First-principles data

## triclinic tantalum vanadium titanium selenide TaVTi2Se8 (#2), on the lattice of TaVSn2Se8
HSE06 results
largest spin moment on one atom: 1.935 μB

## Co2PdNi3 (P2/m)
BLYP+SOC results
density of states within about 0.2 eV of the Fermi level: 1.147 states/eV per atom
largest spin moment on one atom: 1.722 μB
largest orbital moment on one atom, in size: 0.078 μB

## rhombohedral Bi2Se2Te (#160), +3% biaxial strain in the (0001) plane, other dimensions held
GW (G0W0 from PBE) results
computed smallest direct gap: 0.692 eV
measured: unstrained Bi2Se2Te (alloy, R-3m): band gap = 0.25 eV (ARPES at 10-80 K)

## rhombohedral ordered In0.25Ga0.75As0.75Sb0.25 (#160)
r²SCAN results
lattice constant a: 4.158 Å
lattice constant c: 41.20 Å
density: 5.415 g/cm³
mean distance to the nearest neighbour: 2.519 Å

## trigonal tantalum niobium tungsten carbide Ta3NbW2C3 (#156), P3m1 order with 25% unlike pairs
LDA results
remark: doubtful: it includes the strain energy of another functional's geometry
energy relative to the P3m1 order with 0% unlike pairs: -16.23 meV/atom

## monoclinic Cu2SiS3, +3.6% shear strain between [100] and [010]
r²SCAN+D3(BJ)-ATM results
hole mass (harmonic mean over directions): 0.721 m_e
energy relative to the unstrained cell: 3.005 meV/atom
shear stress: 1.551 GPa

## Na2LaYSe4 (P2/m)
TPSSh results
computed band gap: 2.67 eV

## monoclinic rubidium barium lead telluride Rb2BaPb2Te4 (#12)
PBEsol results
density: 5.673 g/cm³
mean distance to the nearest neighbour: 3.178 Å
lattice constant a: 19.32 Å
lattice constant b: 4.567 Å
lattice constant c: 9.276 Å
β of the conventional cell: 118.1 °

## BaFeRhO6 (P312), at 1.5 GPa
PBEsol results
remark: doubtful
elastic constant C13: 64.09 GPa
elastic constant C33: 111.1 GPa
elastic constant C44: 36.40 GPa
largest spin moment on one atom: 1.757 μB
Poisson's ratio (Hill average): 0.338
longitudinal speed of sound in a polycrystal: 5.430 km/s

## hexagonal scandium selenide ScSe (#194), on the lattice of ScTe
PET-OMat-S (machine-learned potential) results
bulk modulus: 30 GPa

## orthorhombic Mo2NbW5 intermetallic (#65), on the lattice of Ta2NbW5
r²SCAN results
elastic Debye temperature: 374.2 K

## pyrochlore Y2V2O7, +2.25% biaxial strain in the (111) plane
vdW-DF2 results
net magnetic moment: 0.18 μB per atom

## hexagonal FeGa2Al6 intermetallic (#189), spins up-up-down
PBEsol+SOC results
net magnetic moment: 0.01 μB per atom

## orthorhombic Y3Si5N9O (#57)
optB88-vdW results
remark: doubtful: it includes the strain energy of another functional's geometry
formation energy: -1.73 eV per atom

## triclinic C4H5N3Te (#2)
rVV10 results
remark: doubtful
mean electron effective mass: 1.51 electron masses

## hexagonal BaHgIn intermetallic (#194)
PBEsol+D3(BJ) results
remark: doubtful: it includes the strain energy of another functional's geometry
formation energy: -0.49 eV per atom